Computed values

Within optB88-vdW, monoclinic ordered AlSe₀.₆₂₅S₀.₃₇₅ [Pm, No. 6] (remark: doubtful) is found to have a conduction-band effective mass of 0.49 m₀.

A 2D sheet of molybdenum(IV) telluride (-1.6% uniaxial strain in its plane, at right angles to a shortest lattice vector) was studied in CHGNet 0.3.0+D3(BJ) (machine-learned potential), where its lowest zone-center optical phonon frequency (negative if imaginary) equals 95.34 cm-1.

Within r2SCAN, monoclinic ReMoS₂Se₂ [Pm, No. 6] (remark: doubtful: it includes the strain energy of another functional's geometry) is found to have an E_f of -0.5 eV atom⁻¹.

orthorhombic Ca₃ZnF₈ [Cmmm, No. 65] (-1.2% biaxial strain in the (100) plane) was studied in PBEsol, where its lattice parameter along the a axis equals 7.157 angstrom, its unit cell dimension b equals 7.072 angstrom, its c-axis lattice parameter equals 6.798 angstrom, its ρ_calc equals 3.258 g/cm^3, its average nearest-neighbor distance ⟨dNN⟩ equals 2.117 angstrom and its minimum first-shell distance around Ca equals 2.208 angstrom.

cubic ordered In₀.₇₅Ga₀.₂₅P [I4̄3m, No. 217] was studied in PBEsol, where its E_f equals 0.1 eV atom⁻¹.

Within PBEsol, SnGeSi2O8 [Imm2] is found to have a mean atomic volume of 9 Å3/atom.

rhombohedral NiAg [R3̄m, No. 166] (+3% biaxial strain in the (11-20) plane) was studied in SevenNet-l3i5 (machine-learned potential), where its mean atomic volume equals 15 Å3/atom.

Within SevenNet-0 (machine-learned potential), orthorhombic trinickel boride [Pnma, No. 62] is found to have a mean atomic volume of 9 Å3/atom. Experiment gives it a volume of 9.48 Å³/atom (293 K, diffraction).

tetragonal CoRh [P4/mmm, No. 123] (at 12 GPa) was studied in PBE, where its lattice parameter along the a axis equals 2.621 angstrom, its c-axis lattice parameter equals 10.52 angstrom, its ρ_calc equals 11.16 g/cm^3, its average nearest-neighbor distance ⟨dNN⟩ equals 2.504 angstrom, its minimum first-shell distance around Rh equals 2.569 angstrom and its maximum first-shell Rh–neighbour separation r_max equals 2.669 angstrom.

Within PBEsol, tetragonal ordered TlI₀.₅Br₀.₅ [P4/mmm, No. 123] is found to have a mean atomic volume of 38 Å3/atom.

SnBiSbSe4 [R3m] was studied in rev-vdW-DF2, where its mean atomic volume equals 27 Å3/atom.

Within GFN1-xTB (tight binding), monoclinic ordered GaP₀.₅As₀.₂₅Sb₀.₂₅ [Cm, No. 8] is found to have a B0 of 62 GPa.

Al4Se3S [Cm] was studied in LDA, where its orientationally averaged effective hole mass (harmonic average) equals 0.429 m₀.

A 2D sheet of ordered TiS₀.₅Se₁.₅ was studied in GFN1-xTB (tight binding), where its near-Fermi-level density of states (DOS, window half-width ≈ 0.2 eV) equals 0.413 states/eV per atom.

Within PBE, monoclinic PtRu₃GeSi₃ [Pm, No. 6] is found to have a calculated band gap of 0.0 eV.

monoclinic YGaInN₃ [Cm, No. 8] was studied in HSE06@PBE, where its calculated band gap equals 2.8 eV.

monoclinic H₁₂CrP₄Cl₂I [C2/m, No. 12] was studied in PET-OMat-S (machine-learned potential), where its lowest zone-center optical phonon frequency (negative if imaginary) equals 24.65 cm-1.

monoclinic Al₃PAsSb [Cm, No. 8] (on the lattice of Ga3PAsSb) was studied in PET-OMat-S (machine-learned potential), where its lowest zone-center optical phonon frequency (negative if imaginary) equals 77.96 cm-1.

Within PBE, trigonal In₃P₂As [P3m1, No. 156] is found to have a lattice parameter along the a axis of 4.266 angstrom, a c-axis lattice parameter of 10.46 angstrom, a ρ_calc of 4.847 g/cm^3 and an average nearest-neighbor distance ⟨dNN⟩ of 2.596 angstrom.

tetragonal BaMgIrO₄ [I4mm, No. 107] was studied in MACE-MPA-0 (machine-learned potential), where its mean atomic volume equals 14 Å3/atom.

Within PBE, orthorhombic ordered Zr₀.₅Ti₀.₅Si₂ [Amm2, No. 38] (+1% biaxial strain in the (001) plane) is found to have a mean atomic volume of 16 Å3/atom.

Within GW (G₀W₀@PBE), tetragonal HfSnO₄ [P4̄m2, No. 115] is found to have a calculated band gap of 2.8 eV.

NaLuTi2O6 [Amm2] (at 2.5 GPa) was studied in HSE06, where its calculated band gap equals 4.0 eV.

Within HSE06@PBE, AuBiTe2O8 [P2] is found to have a calculated band gap of 1.9 eV.